Computed values

[MACE-MPA-0 (machine-learned potential)] Heusler LiNi2Sn: atomic volume = 13.5 Å³ per atom [experiment: volume 13.25 Å³/atom (diffraction)]
[DFT-PBEsol] Na2LiAg2F5 (space group Imm2), at 9 GPa: atomic volume = 11.3 Å³ per atom
[MACE-MPA-0+D3(BJ) (machine-learned potential)] F4 Pb1 (space group No. 139), under an applied pressure of 8 GPa: atomic volume = 13.0 Å³ per atom [experiment: F4 Pb1 (I4/mmm) at ambient pressure: volume 14.48 Å³/atom (diffraction)]
[DFT-PBEsol] Fe1 Mn1 Pt6 (space group No. 123): atomic volume = 14.4 Å³ per atom
[DFT-PBEsol] Co2Ni (space group Cm): atomic volume = 10.3 Å³ per atom
[DFT-PBEsol] Ge1 Hg2 Se4 (space group No. 82), +1% isotropic strain within the (100) plane: atomic volume = 26.3 Å³ per atom [experiment: unstrained Ge1 Hg2 Se4 (I-4): volume 25.87 Å³/atom (150 K, diffraction)]
[DFT-PBE] CdI2-type RhTe2: atomic volume = 26.2 Å³ per atom [experiment: RhTe2 (Pa-3): volume 22.27 Å³/atom (diffraction)]
[CHGNet 0.3.0+D3(BJ) (machine-learned potential)] I1 K1 Mg1 Ni1 O6 (space group No. 149), +1.2% isotropic strain within the (0001) plane: atomic volume = 15.3 Å³ per atom
[DFT-PBEsol] Ge1 Si3 Ti3 Zr1 (space group No. 6), +1.5% isotropic strain within the (010) plane: atomic volume = 15.8 Å³ per atom
[GFN1-xTB (tight binding)] C1 Ge3 Si4 (space group No. 38), +1.6% uniaxial deformation along [010]: atomic volume = 19.8 Å³ per atom
[DFT-PBE] bcc Nb: atomic volume = 18.2 Å³ per atom [experiment: volume 17.98 Å³/atom (diffraction)]
[GFN1-xTB (tight binding)] S1 Se1 W1 (space group No. 160), under an applied pressure of 3 GPa: atomic volume = 16.9 Å³ per atom
[GFN1-xTB (tight binding)] S2 Zr1 (space group No. 14), +1.6% isotropic strain within the (010) plane: atomic volume = 21.4 Å³ per atom
[PET-OMat-S (machine-learned potential)] Cd1 Ni1 Se2 (space group No. 160), -0.8% isotropic strain within the (0001) plane: atomic volume = 23.6 Å³ per atom
[DFT-PBEsol] Mo1 Ru1 (space group No. 187), under an applied pressure of 2.5 GPa: atomic volume = 14.2 Å³ per atom
[DFT-PBE] chalcopyrite BeSiN2, +1.2% uniaxial deformation along [001]: atomic volume = 8.5 Å³ per atom [experiment: unstrained BeSiN2 (Pna21): volume 8.36 Å³/atom (diffraction)]